Computed values

- MgSc3N (Pm-3m, No. 221): PBEsol volume 17.9 Å³ per atom
- IrNiSi2 (Pmc21, No. 26): PBEsol+DMFT largest lasting moment of a d shell in the paramagnet 0.024 μB, largest instantaneous moment of a d shell 0.976 μB, mass enhancement of the quasiparticles 1.060
- Ba2CaTe3 (P-3m1): PET-OMat-S (machine-learned potential) lowest optical phonon at the zone centre (negative if imaginary) 53.59 cm⁻¹, mean lattice thermal conductivity at 300 K 2.616 W/(m K), lattice thermal conductivity across the c axis at 300 K 2.522 W/(m K), lattice thermal conductivity along the c axis at 300 K 2.804 W/(m K), mean lattice thermal conductivity at 300 K with a single isotope of each element 2.655 W/(m K)
- TaVGe (Fmmm, No. 69): PBEsol resistivity at 300 K 81.4 μΩ cm
- Pb4Hg2Se4TeS (Cm, No. 8): HSE12 calculated band gap 0.80 eV
- PtSeBr2 (P21/m, No. 11): rVV10 bulk modulus 26 GPa
- Mn2As (dimanganese arsenide) (P4/nmm, No. 129): HSE06 volume 17.8 Å³ per atom [measured: volume = 14.86 Å³/atom (diffraction)]
- Au3InSb2 (I4/mmm, No. 139): r2SCAN lattice constant a 3.982 Å, lattice constant c 17.50 Å, density 11.36 g/cm³, mean distance to the nearest neighbour 2.782 Å, shortest distance from Au to its first shell of neighbours 2.740 Å, longest distance from Au to its first shell of neighbours 3.013 Å
- CrFe5Ir2N2 (I4/mmm, No. 139): PET-OMat-S (machine-learned potential) elastic Debye temperature 378.1 K
- GaAl2BP4 (R3m), -2.4% biaxial strain in the (0001) plane: MVS calculated band gap 1.28 eV
- CaCu4In (F-43m, No. 216): HSE06 (remark: without LO-TO splitting) highest zone-center phonon frequency 234 cm⁻¹
- BaAlAuGa2 (Imm2): PET-OMat-S (machine-learned potential) lowest optical phonon at the zone centre (negative if imaginary) 62.78 cm⁻¹
- TiWS2Te2 (P-6m2, No. 187), uniaxial strain ε = +1% along [11-20]: r2SCAN+rVV10 calculated band gap 0.00 eV
- TiMoCN (I-4m2): PBEsol elastic constant C33 688.9 GPa, elastic constant C44 83.81 GPa, Poisson's ratio (Hill average) 0.301, longitudinal speed of sound in a polycrystal 8.529 km/s, transverse speed of sound in a polycrystal 4.548 km/s, elastic Debye temperature 708.1 K
- CaLaNO (R3m, No. 160): PBEsol elastic constant C33 183.6 GPa, elastic constant C44 55.98 GPa, Poisson's ratio (Hill average) 0.274, longitudinal speed of sound in a polycrystal 5.968 km/s, transverse speed of sound in a polycrystal 3.329 km/s, elastic Debye temperature 436.3 K
- BaSr2HfSn2O9 (P3m1, No. 156): LDA calculated band gap 2.80 eV
- ScInS3 (P21/m, No. 11), [010] axis strained by +1.5%, remaining dimensions unchanged: DD-RSH-CAM calculated smallest direct gap 3.441 eV
- AgPdAl2 (Fm-3m, No. 225): AM05 density of states within about 0.2 eV of the Fermi level 0.203 states/eV per atom
- ScGa2AlN4 (P-42m, No. 111), -0.8% equibiaxial strain in (100): r2SCAN energy relative to the unstrained cell 1.079 meV/atom, mean in-plane stress, positive in tension -1.729 GPa
- CdSnTeO6 (P312, No. 149): r2SCAN0 calculated band gap 4.60 eV
- CuGa3P2Te2 (P-4m2, No. 115): PBEsol formation energy -0.28 eV per atom
- TiCu5 (Cmmm): BEEF-vdW formation energy 0.02 eV per atom
- Lu2NbPO8 (P-42m, No. 111): mBEEF (remark: doubtful: the cell and its end members may not have kept one structure) energy of mixing from LuPO4 and LuNbO4 in the P4/nbm structure 23.97 meV/atom
- InAsO4 (I41/a): LDA bulk modulus 172 GPa
- BaPdGe3 (I4mm, No. 107), uniaxial strain ε = -3% along [110]: r2SCAN+D3(BJ)-ATM volume 21.3 Å³ per atom
- La5Ta2O12 (C2/m, No. 12): LDA (remark: doubtful: it includes the strain energy of another functional's geometry) formation energy -3.66 eV per atom
- SbAlO3 (Pm-3m, No. 221): r2SCAN formation energy -1.98 eV per atom
- LaZnSi (I41md, No. 109): PBEsol elastic constant C33 177.3 GPa, elastic constant C44 62.01 GPa, Drude plasma energy (mean over directions) 3.138 eV, Drude plasma energy (in the basal plane) 3.182 eV, Drude plasma energy (along c) 3.048 eV, resistivity times mean free path, ρλ (mean over directions) 16.86 10⁻¹⁶ Ω m²
- BaPdS2O6 (C2/c, No. 15): PBEsol hole mass (harmonic mean over directions) 1.750 m_e, shear modulus (Hill average) 14.32 GPa, Young's modulus (Hill average) 38.28 GPa, Poisson's ratio (Hill average) 0.336, longitudinal speed of sound in a polycrystal 3.731 km/s
- fluorite-type AuIn2: r2SCAN resistivity at 300 K 7.7 μΩ cm [measured: resistivity = 6.3 μΩ cm (273 K)]
- hexagonal Ga2S3 (P61), +2% biaxial strain in the (0001) plane, other dimensions held: MACE-MPA-0 (machine-learned potential) energy relative to the unstrained cell 3.847 meV/atom, mean in-plane stress, positive in tension 1.236 GPa
- HfNiTi2Si4 (Pm, No. 6): HSE06 formation energy -0.55 eV per atom